| compound | symmetry | case | expt. | method | remark | formation energy [eV/atom] |
|---|---|---|---|---|---|---|
| CaCu5-type Cu₅La | - | - | formation enthalpy -75.7 kJ/mol (298 K) | GGA-PBE | doubtful: it includes the strain energy of another functional's geometry | -0.1 |
| half-Heusler AsMnNi | - | - | - | GGA-PBEsol | doubtful: it includes the strain energy of another functional's geometry | -0.2 |
| monoclinic SeTe₁₁ | #5 | - | - | LDA | doubtful: it includes the strain energy of another functional's geometry | 0.0 |
| orthorhombic ordered Mg₀.₈Zn₀.₂O | #71 | - | - | r²SCAN | - | -2.7 |
| monoclinic niobium tungsten sulfide NbWS₄ | #8 | 2D form, 1L | - | GGA-PBE | doubtful: it includes the strain energy of another functional's geometry | -0.9 |
| NbWMo2S8 | Pm | - | - | RPBE | doubtful: it includes the strain energy of another functional's geometry | -0.8 |
| sinoite (N₂OSi₂) | - | - | formation enthalpy -888 kJ/mol, or -1.84 eV/atom (powder, 298.15 K, Knudsen-cell mass spectrometry) | GGA-PBEsol | doubtful: it includes the strain energy of another functional's geometry | -1.8 |
| TaNi2 | I4/mmm | - | - | MACE-MPA-0 (machine-learned potential) | - | -0.3 |
| trigonal ordered CuIn₀.₅Ga₀.₅O₂ | #164 | - | - | MACE-MPA-0 (machine-learned potential) | - | -1.3 |
| trigonal Ge₂S₅Sb₂ | #164 | 2D form, 1L | - | r2SCAN+rVV10 | - | -0.2 |
| triclinic AsO₈SbTa₂ | #1 | - | - | MACE-MPA-0 (machine-learned potential) | - | -2.3 |
| orthorhombic ordered In₀.₈Ga₀.₂P | #44 | - | - | PET-MAD-S 1.6 (machine-learned potential) | - | -0.4 |